First-principles data

Compound, Space group, lab value, Functional, Calculated band-gap energy [eV]
Al2O3 (aluminum oxide), "Cmc21, no. 36", Al2O3 (R-3c): band gap 9.6 eV (XPS valence edge plus core-level electron energy loss onset), GW (G0W0 from PBE), 7.09
beryllium mercury zinc telluride BeHg3Zn2Te6, "Cm, no. 8", -, HSE06@PBE, 0.88
hexagonal Li3P, P63/mmc, -, GW (G0W0 from PBE), 1.49
cubic perovskite SZO, -, -, PBE, 3.28